Simulation summary

NaCl-type sodium hydride
functional: DFT (PBEsol)
isotropic Poisson ratio (VRH): 0.172
polycrystalline longitudinal sound velocity: 5.961 km/s
shear sound speed (polycrystalline): 3.753 km/s
Debye temperature from elastic constants: 513.4 K

hcp silver in P6$_3$/mmc, #194, at p = 1.5 GPa
functional: DFT (PBEsol)
relative change in volume ΔV/V$_0$: -1.238 %

fluorite-type strontium chloride in Fm$\bar{3}$m, #225, +1% biaxial strain parallel to (001)
functional: DFT-LDA
lowest optical phonon frequency at Γ (imaginary shown as negative): 154.9 cm⁻¹

vacancy-ordered double perovskite rubidium hexabromopalladate
functional: r2SCAN meta-GGA
mean atomic volume: 31.9 A^3/atom
experiment: volume = 27.94 Å³/atom (diffraction)

trigonal AgScSe$_2$ in P$\bar{3}$m1, #164, -0.75% biaxial strain parallel to (0001)
functional: rev-vdW-DF2
hole effective mass (harmonic mean over directions): 0.262 m_e
energy relative to the unstrained structure: 0.866 meV atom⁻¹
average in-plane normal stress (+ tensile, − compressive): -0.853 GPa

MgCdS2 in P3m1
functional: DFT (PBEsol)
computed electronic band gap: 1.90 eV

tetragonal lanthanum oxychloride in P4/nmm, #129
functional: PET-OMAD-S (machine-learned potential)
remark: without LO-TO splitting
maximum zone-center phonon frequency (no LO-TO splitting): 387 cm⁻¹

cubic ordered AgBr$_{0.25}$Cl$_{0.75}$ in Pm$\bar{3}$m, #221
functional: optB88-vdW
formation energy referenced to the Fm$\bar{3}$m phases of AgCl and AgBr: 5.750 meV atom⁻¹

zinc blende gallium arsenide in F$\bar{4}$3m, #216, -1.5% biaxial strain parallel to (111)
functional: DFT (PBE)
energy relative to the unstrained structure: 5.307 meV atom⁻¹
average in-plane normal stress (+ tensile, − compressive): -2.322 GPa

cubic MgCaK$_2$F$_6$ in Fm$\bar{3}$m, #225
functional: DFT (PBEsol)
⟨ε$_∞$⟩: 2.097
n$_∞$ (orientational average): 1.448
birefringence Δn (n$_e$ − n$_o$): 0.000

SiO2 in I41/amd
functional: revPBE
mean atomic volume: 9.0 A^3/atom
experiment: SiO2 (P3221): volume = 12.54 Å³/atom (diffraction)

frankdicksonite (barium fluoride)
functional: SCAN
mean atomic volume: 19.6 A^3/atom
experiment: volume = 19.86 Å³/atom (diffraction)

cubic ZnAg$_2$Ge in F$\bar{4}$3m, #216
functional: DFT (PBEsol)
DOS near E$_F$ (about ±0.2 eV): 0.389 states/eV per atom
⟨v$_F$⟩: 8.238 10⁵ m/s

rhombohedral cadmium zirconate in R$\bar{3}$, #148
functional: DFT-LDA
average electron effective mass: 0.53 m_e

tetragonal Sr$_2$H$_2$BrCl in P4mm, #99
functional: DFT (PBEsol)
volumetric mass density: 4.060 g/cm³
mean distance to the closest neighbouring atom: 2.678 Å
mean Cl–neighbor distance (9 nearest neighbors): 3.142 Å
mean Br–neighbor distance (9 nearest neighbors): 3.188 Å

cristobalite-type BPO4 in I-4
functional: r2SCAN meta-GGA
computed electronic band gap: 8.28 eV

tetragonal Sn$_3$Ag in I4/mmm, #139
functional: PET-OMat-S (machine-learned potential)
G$_{VRH}$: 5.12 GPa
polycrystalline Young's modulus (Hill): 14.91 GPa
elastic modulus C$_{11}$: 62.08 GPa
elastic modulus C$_{12}$: 54.40 GPa
elastic modulus C$_{13}$: 52.01 GPa
elastic modulus C$_{33}$: 58.87 GPa

hexagonal beryllium in P6$_3$/mmc, #194, -1.2% strain applied along the [0001] axis
functional: DFT (PBEsol)
electron-phonon resistivity at 300 K: 3.3 μΩ-cm
experiment: unstrained Be (P63/mmc): resistivity = 4 μΩ cm (298 K, conductivity)

AlB2-type HfB2 in P6/mmm
functional: PW91
DOS near E$_F$ (about ±0.2 eV): 0.096 states/eV per atom

rock salt silver bromide, at p = 6 GPa
functional: DFT (PBEsol)
computed electronic band gap: 0.52 eV
experiment: AgBr (Fm-3m) at ambient pressure: band gap = 2.5 eV (powder, UV-vis diffuse reflectance)

AuGa2 in Fm-3m
functional: revPBE
elastic modulus C$_{44}$: 23.25 GPa
isotropic Poisson ratio (VRH): 0.385
polycrystalline longitudinal sound velocity: 3.146 km/s
shear sound speed (polycrystalline): 1.362 km/s
Debye temperature from elastic constants: 167.0 K
experiment: Debye temperature = 192 K (calorimetric, specific heat at 1.4-4.2 K)

zinc blende gallium nitride in F$\bar{4}$3m, #216
functional: DFT (PBEsol)
bulk modulus B: 188 GPa
experiment: GaN (wurtzite, P63mc): bulk modulus = 207 GPa (single crystal, X-ray diffraction)

NaCl-type scandium arsenide
functional: DFT-LDA
DOS near E$_F$ (about ±0.2 eV): 0.138 states/eV per atom

cubic CdLi in Fd$\bar{3}$m, #227, fixed LiAl cell
functional: DFT (PBEsol)
DOS near E$_F$ (about ±0.2 eV): 0.293 states/eV per atom
⟨v$_F$⟩: 11.08 10⁵ m/s
free-carrier plasma energy averaged over all directions: 7.924 eV
ρ$_{0λ}$ averaged over transport directions: 9.055 10⁻¹⁶ Ω m²

trigonal Be$_2$HgS$_3$ in P3m1, #156
functional: DFT (PBEsol)
remark: doubtful
ε$_s$: 12.2

hexagonal ordered MoAs$_{0.5}$P$_{0.5}$ in P$\bar{6}$m2, #187
functional: DFT (PBEsol)
electron-phonon resistivity at 300 K: 12.5 μΩ-cm

CdHgZnTe3 in P3m1
functional: DFT (PBEsol)
bulk modulus B: 44 GPa

AlAg in R-3m
functional: DFT-LDA
mean atomic volume: 15.7 A^3/atom

tetragonal ordered In$_{0.5}$Al$_{0.5}$Sb in P$\bar{4}$m2, #115
functional: PET-OMAD-S (machine-learned potential)
mean atomic volume: 31.7 A^3/atom

trigonal AlBNP in P3m1, #156, +1% strain along [11$\bar{2}$0], no Poisson relaxation
functional: DFT (PBE)
hole effective mass (harmonic mean over directions): 0.396 m_e
energy relative to the unstrained structure: 1.234 meV atom⁻¹
uniaxial stress σ (positive in tension): 3.518 GPa

fcc copper, at p = 16 GPa
functional: GFN1-xTB (tight binding)
mean atomic volume: 12.0 A^3/atom
experiment: Cu (Fm-3m) at ambient pressure: volume = 11.50 Å³/atom (diffraction)

cubic Ir$_3$Hf in Pm$\bar{3}$m, #221
functional: DFT (PBEsol)
λ$_e$-ph: 0.381
electronic mean free path at T = 300 K: 9.531 nm